1. rhombohedral LuCuO2 (R-3m, #166): HSE06 hybrid DFT calculated band-gap energy 3.89 eV
2. Al4GeAs2I2 (C2221): HSE06+D3 calculated band-gap energy 1.99 eV
3. SrAl2O4 (Pnma): DD-r2SCANH with spin-orbit coupling calculated band-gap energy 7.83 eV; vs measured: SrAl2O4 (P21): band gap = 6.5 eV
4. monoclinic BeSnI4 (Cm, #8): HSE06+D3 calculated band-gap energy 2.58 eV
5. monoclinic BiSbBr4Cl2 (C2, #5): DD-r2SCANH with spin-orbit coupling calculated band-gap energy 3.19 eV
6. monoclinic PbGe3Se4 (Pm, #6): rev-vdW-DF2 calculated band-gap energy 0.65 eV
7. rhombohedral NaGeI3 (R3c, #161): r2SCAN+rVV10 calculated band-gap energy 1.88 eV
8. wurtzite AlP (P63mc): HSE06+D3 calculated band-gap energy 2.64 eV; vs measured: AlP (F-43m): band gap = 2.45 eV (300 K)
9. pseudobrookite Ga2TiO5: DD-r2SCANH with spin-orbit coupling calculated band-gap energy 5.53 eV
10. orthorhombic Na2ZnS2 (Ibam, #72): HSE06 hybrid DFT calculated band-gap energy 3.57 eV
11. tetragonal K2LiCuF4 (P4/mmm, #123): DD-r2SCANH with spin-orbit coupling calculated band-gap energy 6.85 eV
12. tetragonal LaI2 (I4/mmm, #139): r2SCAN+rVV10 calculated band-gap energy 0.00 eV; vs measured: band gap = 0 eV (metallic, no gap)